crystal, symmetry, system, method, remark, result, experiment
CoMn₂Ni, P4/mmm, in the unit cell of CoPt₂Ni, HSE, -, density of states within about 0.2 eV of the Fermi energy 0.384 states/eV per atom; spin polarisation in the vicinity of the Fermi level -45.95 %; maximum local spin moment 4.086 μ_B, -
MgCu₂Te₂, R3̄m, -, WC, doubtful: it includes the strain energy of another functional's geometry, E_f -0.32 eV atom⁻¹, -
Ni₂PdIn, P4/mmm, -, SCAN, -, magnetic moment per atom 0.22 μB/atom, -
CsAcTeSe, R3m, "+1% strain along the [112̄0] axis, no transverse cell relaxation", rMGGAC, -, calculated E_gap 2.74 eV, -
half-Heusler HfPtGe, F-43m, -, PET-OMAD-S (machine-learned potential), -, aggregate compressional wave velocity V_P 4.248 km s⁻¹; transverse wave speed c_T in a polycrystalline solid 2.121 km s⁻¹; Debye temperature from elastic constants 265.6 K, -
SrCaNI, P6₃mc, -, GGA-PBEsol, -, c33 92.99 GPa; c44 27.54 GPa; ν (Hill average) 0.248; aggregate compressional wave velocity V_P 4.455 km s⁻¹; transverse wave speed c_T in a polycrystalline solid 2.579 km s⁻¹; Debye temperature from elastic constants 295.6 K, -
Pt5InAl4, P4/mmm, -, r²SCAN, -, E_f -0.90 eV atom⁻¹, -
cadmium sulphide (CdS), P4₂/mnm, -, r²SCAN+D4, -, average volume per atom 26.3 Å³/atom, CdS (F-43m): volume = 24.81 Å³/atom (diffraction)
Zr3RhAl3Sn2, P-62m, -, GGA-PBEsol, without LO-TO splitting, maximum zone-center phonon frequency (no LO-TO splitting) 348 1/cm, -
dimanganese boride (Mn₂B), I4/mcm, -, r²SCAN, -, lowest optical-branch frequency at the BZ center (negative for an imaginary mode) 230.3 1/cm, -
wurtzite Si₀.₅Ge₀.₅, P6₃mc, applied [112̄0]–[0001] shear of +2.4%, DFT-LDA, -, lowest optical-branch frequency at the BZ center (negative for an imaginary mode) 66.32 1/cm, -
BSH, P2₁/m, -, r²SCAN+rVV10, -, calculated smallest direct gap 3.491 eV, -
Au₃GaBi₂, I4/mmm, in the unit cell of Au₃SnBi₂, GGA-PBEsol, -, calculated E_gap 0.00 eV, -
YNiCuZn, R3m, -, GGA-PBEsol, without LO-TO splitting, maximum zone-center phonon frequency (no LO-TO splitting) 248 1/cm, -
Sr2Ir2InSi, P4mm, -, r²SCAN+rVV10, -, density of states within about 0.4 eV of the Fermi energy 0.434 states/eV per atom, -
CsAgO₂, Pmmm, -, vdW-DF-C09, doubtful: it relaxed to a cell whose proportions differ from the given one's by over 8%, calculated smallest direct gap 0.846 eV, -
SrGa4O7, C2/c, +1.6% uniaxial strain along [001], HSE, -, maximum first-shell O–neighbour separation r_max 1.892 Å; strain averaged over the two transverse directions -0.435 %, -
dipotassium ditelluride (KTe), Pbam, -, SOGGA11, doubtful, ⟨ε_∞⟩ 7.381; long-wavelength index of refraction (isotropic average) 2.717, -
Zr₂VMn, R3̄m, in the unit cell of Zr₂VW, r²SCAN, -, density of states within about 0.4 eV of the Fermi energy 1.167 states/eV per atom; spin polarisation in the vicinity of the Fermi level -22.73 %; maximum local spin moment 3.904 μ_B, -
TaMoCuPt, Pmmm, -, r²SCAN, -, E_f -0.20 eV atom⁻¹, -
LiSn₂I₅, C2, "+2% strain along the [100] axis, no transverse cell relaxation", GGA-PBEsol, without LO-TO splitting, maximum zone-center phonon frequency (no LO-TO splitting) 216 1/cm, -
BaCu₂As₂, P4/mmm, -, vdW-DF2, -, lowest optical-branch frequency at the BZ center (negative for an imaginary mode) 59.23 1/cm, -
CuPt-type In₀.₅Ga₀.₅P, -, +3% equibiaxial strain in (101̄0), HSE, -, calculated smallest direct gap 1.094 eV, "unstrained In0.5Ga0.5P (CuPt-ordered, R3m): band gap = 1.85 eV (298 K, ordered alloy, smallest gap observed)"
Li₂PbS₃, Imm2, -, DFT-LDA, -, electron effective mass 0.33 m_0, -
CaPb₂SnTe₄, P4/mmm, +1.2% equibiaxial strain in (001), r²SCAN, doubtful, ⟨ε_∞⟩ 19.23; long-wavelength index of refraction (isotropic average) 4.386, -
Mo₄Pt₃Ag, Cmm2, -, r²SCAN, -, ρ(300 K) 32.2 uOhm cm, -
InAl₂P₂Sb, Imm2, -, DFT-LDA, -, average volume per atom 23.8 Å³/atom, -
ordered Al₀.₇₅Ga₀.₂₅P₀.₅As₀.₅, Amm2, +1.6% strain applied along the [100] axis, r²SCAN+D3(BJ), -, average volume per atom 21.5 Å³/atom, -
Ti4Pt4Ge3Si, Amm2, -, GGA-PBEsol, without LO-TO splitting, maximum zone-center phonon frequency (no LO-TO splitting) 330 1/cm, -
Na₃AuO, Pm3̄m, -, BLYP+D3(BJ), -, lowest optical-branch frequency at the BZ center (negative for an imaginary mode) 109.6 1/cm, -
InBSb₂, P4̄m2, +1% strain applied along the [100] axis, TM, -, average volume per atom 25.1 Å³/atom, -
ordered Hg₀.₄Zn₀.₆Se₀.₈Te₀.₂, R3m, +0.5% equibiaxial strain in (0001), r²SCAN, -, lattice strain Δd/d_0 of the (0001) planes -0.361 %, -